Simulation summary

AlPd$_2$V [P4/mmm, #123]
functional: GGA-PBEsol
minimum optical phonon frequency ω$_{min}$ at the Γ point (imaginary modes negative): 109.6 1/cm

CsEuS$_2$ [P6$_3$/mmc, #194]
functional: r²SCAN
V/N: 31 Å³ per atom

AuCuPtTi [I-4m2, #119]
functional: PET-MAD-S 1.6 (machine-learned potential)
remark: without LO-TO splitting
top zone-centre optical mode: 227 1/cm

RbNaTeCl6 [P312], -1.2% uniaxial strain along [1-100]
functional: PET-OMat-S (machine-learned potential)
E$_{strain}$: 0.145 meV atom⁻¹
stress along the uniaxial loading direction (positive for tension): -0.116 GPa

Fe$_2$LuSi$_2$ [I4/mmm, #139]
functional: SevenNet-l3i5 (machine-learned potential)
minimum optical phonon frequency ω$_{min}$ at the Γ point (imaginary modes negative): 120.2 1/cm

LiAuPbTe2 [P2/c, monoclinic]
functional: N12
electron band mass: 0.39 m_0

MnNi$_2$Sc$_2$Sn [P-3m1, #164]
functional: GGA-PBEsol
bulk elastic modulus: 85 GPa

MgS$_4$Zn$_3$ [P-43m, #215], -4.5% biaxial strain in the (001) plane
functional: HSE
computed minimum direct energy gap: 3.598 eV
measured: Zn0.75Mg0.25S (alloy, P63mc): band gap 3.95 eV (film, 300 K, optical transmission)